DFT results

revTPSS run on zinc-blende ZnS [F-43m] finished: ΔHf = -0.72 eV/atom [experiment: formation enthalpy = -205.98 kJ/mol (298 K, more stable of two crystalline forms)]
r²SCAN+D3 run on Heusler Ni2TiGa finished: ΔHf = -0.58 eV/atom [experiment: formation enthalpy = -170 kJ/mol, or -0.4405 eV/atom (298 K, direct reaction calorimetry)]
GGA-PBE run on monoclinic strontium chromate(VI) finished: ΔHf = -2.42 eV/atom [experiment: formation enthalpy = -1435 kJ/mol (monoclinic)]
optB86b-vdW run on lithium tungsten oxide-I finished: ΔHf = -2.38 eV/atom [experiment: formation enthalpy = -2.375 eV/atom (trigonal)]
PET-OMat (a learned potential that was trained on PBE), at its own relaxed structure and not DFT's run on Zr5Sn3 [No. 193] finished: ΔHf = -0.57 eV/atom [experiment: formation enthalpy = -569.6 kJ/mol (direct synthesis calorimetry)]
BLYP run on Na2Be4(B2O5)(BO3)2 [No. 1] finished: ΔHf = -2.68 eV/atom
revTPSS run on orthorhombic caesium sulphate finished: ΔHf = -1.87 eV/atom [experiment: formation enthalpy = -1442.4 kJ/mol (298.15 K, solution calorimetry cycle)]
r²SCAN+D4 run on alpha-trisodium hexafluoroaluminate finished: ΔHf = -3.42 eV/atom [experiment: formation enthalpy = -3309.5 kJ/mol, or -3.4301 eV/atom (cryolite, 298 K)]
BEEF-vdW, with its ensemble's spread run on millerite (NiS) [R3m] finished: ΔHf = -0.32 eV/atom [experiment: formation enthalpy = -82 kJ/mol, or -0.425 eV/atom (millerite, 298.15 K)]
revPBE+D3 run on NaYbS2 [R-3m] finished: ΔHf = -1.71 eV/atom
GGA-PBEsol run on BaIrO3 [Pm-3m] finished: ΔHf = -1.59 eV/atom
vdW-DF3-opt2 run on monoclinic ZrO2 [P21/c] finished: ΔHf = -3.67 eV/atom [experiment: formation enthalpy = -1094 kJ/mol (α, 298 K)]